DFT results

| Compound | Symmetry | Case | Method | Result | expt. |
|---|---|---|---|---|---|
| BeO | P63mc | - | r2SCAN meta-GGA | cell volume per atom 6.8 Å^3/atom | BeO (P42/mnm): volume = 6.97 Å³/atom (diffraction) |
| Bi2CaO4 | P-1, no. 2 | - | r2SCAN with the gap of HSE06, with independent particles | thin-film extinction coefficient (k) at λ = 193 nm 1.22; film n at 193 nm 2.22 | - |
| Cr3Fe2Bi3Pb4O16 | C2, no. 5 | - | r2SCAN+U | mass per unit volume 7.87 g/cm3; decomposition energy ΔEd (compound minus competing phases) 86 meV atom⁻¹ | - |
| Bi3SrBa6F8 | P4mm, no. 99 | - | r2SCAN+rVV10 | mass per unit volume 6.07 g/cm3; decomposition energy ΔEd (compound minus competing phases) 21 meV atom⁻¹; cohesion energy 4.84 eV per atom; electronic density of states at the Fermi level N(EF) 0.15 per eV per atom | - |
| Al7Ti | P4/nmm, no. 129 | spin-orbit: if heavy | linear response in r2SCAN | electron-phonon coupling constant λ 0.34 | - |
| ordered W0.5Mo0.5O2 | Cmmm, no. 65 | temperature: 300 | Boltzmann equation in r2SCAN+U | mean relative phonon linewidth at 300 K (BTE, r2SCAN+U) 0.84 %; off-diagonal share of the phonon thermal conductivity at 300 K in an r2SCAN+U BTE calculation 0.56 % | - |
| Ag2SrGeS4 | I-42m, no. 121 | - | r2SCAN, without spin-orbit coupling, over all directions | CBM effective mass 0.24 m_e | - |
| LaTe3 | Cmcm, no. 63 | - | r2SCAN+rVV10 | mass per unit volume 6.67 g/cm3; decomposition energy ΔEd (compound minus competing phases) -13 meV atom⁻¹; cohesion energy 4.16 eV per atom; electronic density of states at the Fermi level N(EF) 0.20 per eV per atom | density = 6.88 g/cm³ (orthorhombic (pseudotetragonal)) |